First-principles data

crystal & space group & system & expt. & theory & remark & volume per atom [Å³ per atom] \\
\hline
TaVO₅ & #12 & - & TaVO5 (Pnma): volume = 16.19 Å³/atom (diffraction) & SevenNet-l3i5 (machine-learned potential) & - & 13.1 \\
epsilon-InSe & P-6m2 & -3% biaxial strain in the (0001) plane & - & PBE+D3(BJ) & - & 27.9 \\
MnFe₂Co & #166 & -2% strain applied along the [11-20] axis & - & DFT (PBE) & doubtful & 10.9 \\
Co (cobalt) & #225 & - & volume = 11.13 Å³/atom (291 K, diffraction) & DFT (LDA) & - & 10.1 \\
TiTa₂Co₉ & #123 & at 10 gigapascals & - & DFT (PBEsol) & - & 10.9 \\
spinel cadmium indium selenide & #227 & - & - & DFT (r2SCAN) & - & 26.8 \\
AuBe5-type ZrNi₅ & #216 & +1.2% (111) biaxial strain & - & EAM (force field) & - & 12.3 \\
SnSi₄Ge₅ & #8 & +2.4% (010) biaxial strain & - & GFN1-xTB (tight binding) & - & 24.7 \\